formula, space group, system, functional, remark, average volume per atom [Å³/atom], experimental value
Zn2Ge2P3Sb, C2, -, r²SCAN, -, 21.8, -
Bi3O4Br, P4/mmm, -, PBEsol+D3, -, 17.6, Bi3O4Br (Pnna): volume 19.23 Å³/atom (diffraction)
MgMoRh2, P4/mmm, -, TM, -, 14.6, -
MgLaCuP2 (magnesium lanthanum copper phosphide), P3m1, -, PET-MAD-S 1.6+D3(BJ) (machine-learned potential), -, 20.3, -
YPd6Al, P4/mmm, -, PBEsol, -, 15.5, -
MoGe (molybdenum germanide), P4/nmm, -, r²SCAN, -, 15.1, -
W-Pt compound WPt5, P-62m, -, HSE12s, -, 15.0, -
Ni10SnGe, C2/m, -, PBEsol, -, 11.3, -
KCuC2 (potassium copper carbide), P4/mmm, -, PBEsol, -, 21.9, KCuC2 (P42/mmc): volume 22.92 Å³/atom (diffraction)
Ni-Ga-Al compound Ni2Ga2Al, P-3m1, "(0001) biaxial strain, ε = -1%", r²SCAN, -, 13.3, -
Cs2GaCl5 (cesium gallium chloride), I4mm, -, PBEsol, -, 33.4, -
Ti-Hg compound TiHg, P4/mmm, -, PBEsol, -, 17.9, volume 18.29 Å³/atom (diffraction)
Zr-V-Fe compound Zr2VFe3, R-3m, at 8 gigapascals, r²SCAN+rVV10, doubtful, 14.3, -
AuF, I41/amd, -, PET-OMAD-S (machine-learned potential), -, 18.4, -
CsKWO2F4, Cm, -, r²SCAN, -, 18.0, -
InGaY4Sb6 (indium gallium yttrium antimonide), Cm, -, MACE-MPA-0 (machine-learned potential), -, 35.6, -